Simulation summary

HfAgZn in P-6m2 by PBEsol -> phonon-limited resistivity at 300 K 27 μΩ cm
SrIr2In2 in I4/mmm by PBEsol (remark: without LO-TO splitting) -> top optical phonon 212 cm-1
cubic ZrCo5 in #216 by LDA -> energy of formation -0.2 eV/atom
tetragonal ZnGa2HfN4 in #121 by PBEsol -> bulk modulus 172 GPa
trigonal Ge2NiCl6 in #147 by HSE06 -> theoretical band gap 3.4 eV
8H-zinc(II) sulfide in #186, +0.8% biaxial strain in the (11-20) plane by r2SCAN -> static permittivity 9; vs experiment: unstrained ZnS (F-43m): static permittivity 8.9 (300 K, oscillator fit to infrared reflectivity)
orthorhombic ScAlTa2O8 in #44 by PBEsol -> static permittivity 47
rhombohedral AlNi in #166 by r2SCAN -> density of states within about 0.2 eV of the Fermi level 0.389 states/eV per atom, mean Fermi velocity 6.465 10⁵ m/s
monoclinic Sn5Se6 in #12 by r2SCAN -> theoretical band gap 0.0 eV
cubic ZrCo4Cu in #216 by AM05 (remark: doubtful: it includes the strain energy of another functional's geometry) -> energy of formation -0.2 eV/atom
Cs2K2OIBr in I4mm by GW (G0W0 from PBEsol) -> theoretical smallest direct gap 2.885 eV
CaPtO3 in Cmcm by HSE06 -> theoretical band gap 3.0 eV
orthorhombic SrCu2O3 in #59, -0.5% uniaxial strain along [001] by BEEF-vdW -> density of states within about 0.4 eV of the Fermi level 0.327 states/eV per atom, energy relative to the unstrained cell 0.162 meV/atom, uniaxial stress, positive in tension -0.444 GPa
orthorhombic SrCaSn2O6 in #38 by HSE06 -> energy of formation -2.2 eV/atom
chalcopyrite AGS in #122, +1.5% uniaxial strain along [001], other dimensions held by PBEsol (remark: doubtful) -> static permittivity 10; vs experiment: unstrained AgGaS2 (I-42d): static permittivity 8.41 (average over crystal directions)
WTi5C3N3 in P4mm, on the lattice of HfTi5C3N3 by r2SCAN+SOC -> theoretical band gap 0.0 eV
Be2Zn3Se4Te in R3m, -1% biaxial strain in the (11-20) plane by r2SCAN -> energy relative to the unstrained cell 1.845 meV/atom, mean in-plane stress, positive in tension -1.380 GPa
rhombohedral MgLa2SnO6 in #148, +1.6% uniaxial strain along [0001] by PET-OMAD-S+D3(BJ) (machine-learned potential) -> lowest optical phonon at the zone centre (negative if imaginary) 59.97 cm⁻¹
orthorhombic BaPtInSn2 in #44, -1.6% biaxial strain in the (001) plane by r2SCAN -> volume 27 Å³/atom
orthorhombic Sr2Mg2PdPtSi4 in #21, +1.5% biaxial strain in the (100) plane by PET-OMat-S (machine-learned potential) (remark: without LO-TO splitting) -> top optical phonon 362 cm-1
tetragonal Cu2STe in #115, +2.4% biaxial strain in the (100) plane, other dimensions held by r2SCAN -> density of states within about 0.2 eV of the Fermi level 0.658 states/eV per atom, mean Fermi velocity 4.473 10⁵ m/s, Drude plasma energy (mean over directions) 4.498 eV, resistivity times mean free path, ρλ (mean over directions) 13.67 10⁻¹⁶ Ω m², energy relative to the unstrained cell 12.19 meV/atom, mean in-plane stress, positive in tension 3.652 GPa
ScZn2 in P6/mmm by PET-MAD-S 1.6 (machine-learned potential) (remark: without LO-TO splitting) -> top optical phonon 214 cm-1
tetragonal niobium monoarsenide in #109, +2% biaxial strain in the (110) plane by r2SCAN -> lowest optical phonon at the zone centre (negative if imaginary) 141.7 cm⁻¹
trigonal HfWS2Te2 in #156 by r2SCAN+rVV10 -> density 7.814 g/cm³, mean distance to the nearest neighbour 2.584 Å, lattice constant a 3.582 Å, lattice constant c 13.04 Å, mean distance from the W site to its 6 nearest neighbours 2.603 Å